## In3Al2P5 (C2), (100) surface, 13.5 Å film
r2SCAN results
theoretical band gap Eg: 0.7 eV
measured: In3Al2P5 (alloy, P63mc): band gap = 2.23 eV (nanostructure, 300 K, photoluminescence)